We ran DFT (r2SCAN) on C54-TiSi2 (+1.2% uniaxial strain along [100]) (remark: without LO-TO splitting) and found that its highest Γ-point phonon frequency is 435 1/cm.
When orthorhombic GeNb3C3Sn (space group No. 25) (+0.5% biaxial strain in the (001) plane) is calculated with r2SCAN+SOC, the computed E_gap is 0.00 eV.
We ran DFT-PBEsol on monoclinic ScY5C4 (space group No. 12) and found that its polycrystalline P-wave velocity is 4.639 km s⁻¹, its shear sound speed (polycrystalline) is 2.531 km s⁻¹ and its elastic Debye temperature θD is 312.1 K.
When B2 AlPd (space group No. 221) is calculated with RPA@r2SCAN, the ΔHf is -0.89 eV atom⁻¹. As measured, AlPd (phase not stated) has a formation enthalpy of -185 kJ/mol.
When tetragonal Ni2HfSi2 (space group No. 139) is calculated with PET-OMat-S (machine-learned potential), the lowest zone-center optical phonon frequency (negative if imaginary) is 132.1 1/cm.
When tetragonal BaSiN2 (space group No. 122) is calculated with DFT-PBEsol, the lowest zone-center optical phonon frequency (negative if imaginary) is 82.76 1/cm, the mean electronic dielectric constant ε∞ is 6.186, the direction-averaged n(0) is 2.487 and the ne − no is -0.112.
We ran hybrid DFT (HSE06) on tetragonal Al3NAs2 (space group No. 119) (+0.75% uniaxial strain along [110]) and found that its computed smallest valence-to-conduction band gap at the same k-point is 1.018 eV.
We ran RPA@r2SCAN on tetragonal Ta2Si (space group No. 140) and found that its ΔHf is -0.56 eV atom⁻¹. Measurements on it find a formation enthalpy of -125.6 kJ/mol (298 K).
When tetragonal Zr2Hf2N3 (space group No. 139) is calculated with DFT (LDA), the DOS within ~0.2 eV of EF is 0.472 states/eV per atom.
We ran DFT-PBEsol on tetragonal NbW2Ta2 (space group No. 107) and found that its DOS within ~0.2 eV of EF is 0.841 states/eV per atom, its GH is 66.53 GPa, its polycrystalline Young's modulus (Hill) is 182.8 GPa, its single-crystal elastic constant C11 is 363.1 GPa, its single-crystal elastic constant C12 is 183.3 GPa and its single-crystal elastic constant C13 is 182.0 GPa.
We ran DFT-PBEsol on CaZn3Te4 (space group P-4m2) and found that its hole effective mass mh* harmonically averaged over directions is 0.655 m₀.
We ran DFT-PBEsol on hexagonal SnCu (space group No. 191) and found that its lowest zone-center optical phonon frequency (negative if imaginary) is 27.49 1/cm.
When rhombohedral AgIn4LaS8 (space group No. 160) is calculated with DFT-PBEsol, the cell volume per atom is 23.8 Å3/atom.
When Ti3Rh2CoAl3 (space group P-62m) is calculated with mBEEF, the DOS within ~0.2 eV of EF is 0.511 states/eV per atom, the spin polarisation in the vicinity of the Fermi level is 11.12 % and the maximum spin magnetic moment on a single atom is 0.685 μ_B.
We ran DFT-PBEsol on orthorhombic AgLuSrSe3 (space group No. 63) and found that its CBM effective mass is 0.63 m₀.
We ran DFT-PBEsol on tetragonal SnCu2Au2 (space group No. 107) and found that its lowest zone-center optical phonon frequency (negative if imaginary) is 52.38 1/cm.
When rhombohedral Ga4B3As7 (space group No. 160) is calculated with r2SCAN+D3(BJ)-ATM, the computed E_gap is 0.49 eV.
When MgAl2S4 (space group R-3m) is calculated with DD-r2SCANH, the computed smallest valence-to-conduction band gap at the same k-point is 4.174 eV. When MgAl2S4 (Pnma) is measured, the band gap is 4.14 eV (single crystal, 300 K, optical energy gap).
We ran DFT (r2SCAN) on orthorhombic CoMo2B2 (space group No. 71) and found that its ΔHf is -0.47 eV atom⁻¹.
We ran hybrid DFT (HSE06) on anti-ThCr2Si2-type BiGd2O2 (-0.5% uniaxial strain along [001]) and found that its computed E_gap is 0.00 eV.
When tetragonal AlNiPt2Co2 (space group No. 99) is calculated with DFT-PBEsol, the single-crystal elastic constant C13 is 190.5 GPa, the single-crystal elastic constant C33 is 254.9 GPa, the single-crystal elastic constant C44 is 149.7 GPa, the maximum spin magnetic moment on a single atom is 1.874 μ_B, the Poisson's ratio (Voigt–Reuss–Hill average) is 0.301 and the polycrystalline P-wave velocity is 5.214 km s⁻¹.
When trigonal GaInSc2O6 (space group No. 164) (at 6 GPa) is calculated with DFT (LDA), the computed smallest valence-to-conduction band gap at the same k-point is 2.308 eV.
We ran PET-OMAD-S (machine-learned potential) on tetragonal Al3PtSr (space group No. 107) and found that its GH is 32.45 GPa, its polycrystalline Young's modulus (Hill) is 84.83 GPa, its single-crystal elastic constant C11 is 105.1 GPa, its single-crystal elastic constant C12 is 42.90 GPa, its single-crystal elastic constant C13 is 63.19 GPa and its single-crystal elastic constant C33 is 120.5 GPa.
We ran HISS on orthorhombic InCu2 (space group No. 63) (+1.5% biaxial strain in the (001) plane) and found that its computed E_gap is 0.00 eV.
When HgZn4Te5 (space group R3m) (at 2 GPa) is calculated with DD-r2SCANH+SOC, the computed smallest valence-to-conduction band gap at the same k-point is 1.300 eV.
When RbKSeS (space group P3m1) is calculated with DFT (r2SCAN), the computed E_gap is 1.36 eV.
We ran rVV10 on HgGeS (space group P3m1) (+2.4% biaxial strain in the (0001) plane, other dimensions held) and found that its lowest zone-center optical phonon frequency (negative if imaginary) is 23.31 1/cm.
When monoclinic Cl (space group No. 14) (at 4.5 GPa) is calculated with DFT (LDA), the computed smallest valence-to-conduction band gap at the same k-point is 1.546 eV.
We ran DFT (r2SCAN) on orthorhombic AlIn3N3Sb (space group No. 25) and found that its DOS within ~0.2 eV of EF is 0.122 states/eV per atom.
When trigonal SiO2 (space group No. 164) is calculated with DD-r2SCANH, the computed smallest valence-to-conduction band gap at the same k-point is 11.12 eV. Measurements on SiO2 (P42/mnm) find an optical gap of 8.75 eV (single crystal, 290 K, optical absorption threshold).
When PbO (space group Pnma) (-3% biaxial strain in the (100) plane) is calculated with rVV10 (remark: without LO-TO splitting), the highest Γ-point phonon frequency is 470 1/cm.
We ran MACE-MPA-0 (machine-learned potential) on rhombohedral AlGa3As2Sb2 (space group No. 160) (-1% uniaxial strain along [1-100]) (remark: without LO-TO splitting) and found that its highest Γ-point phonon frequency is 336 1/cm.